KAg2SbS4 (space group I-42m), on the r2SCAN+rVV10 structure by r2SCAN0 => computed smallest valence-to-conduction band separation at the same k-point 2.95 eV
Ag5SbS4 (space group Cmc21) by PBE => computed smallest valence-to-conduction band separation at the same k-point 0.53 eV [experimental value: band gap 1.62 eV (stephanite, powder, diffuse reflectance spectroscopy)]
cubic vanadium monoxide by r2SCAN+rVV10 => computed smallest valence-to-conduction band separation at the same k-point 1.89 eV
cubic ZrO2 (space group Fm-3m) by B3LYP => computed smallest valence-to-conduction band separation at the same k-point 5.66 eV [experimental value: ZrO2 (monoclinic, P21/c): smallest direct gap 5.3 eV (electron energy loss spectroscopy)]
double perovskite Ca<sub>2</sub>AlNbO<sub>6</sub> by HSEsol => computed smallest valence-to-conduction band separation at the same k-point 5.29 eV
2MC-Sb<sub>5</sub>O<sub>7</sub>I by PBEsol (remark: it relaxed far from the starting structure) => computed smallest valence-to-conduction band separation at the same k-point 2.47 eV [experimental value: optical gap 3.3 eV (2MC, single crystal, 298 K, optical absorption edge)]
Mn2SiO4 (space group Pnma) by revPBE+D3 (remark: D3 may have made this false) => computed smallest valence-to-conduction band separation at the same k-point 1.54 eV
Os2Si3 (space group Pbcn) by BLYP => computed smallest valence-to-conduction band separation at the same k-point 0.80 eV [experimental value: band gap 2.3 eV (direct, approximate)]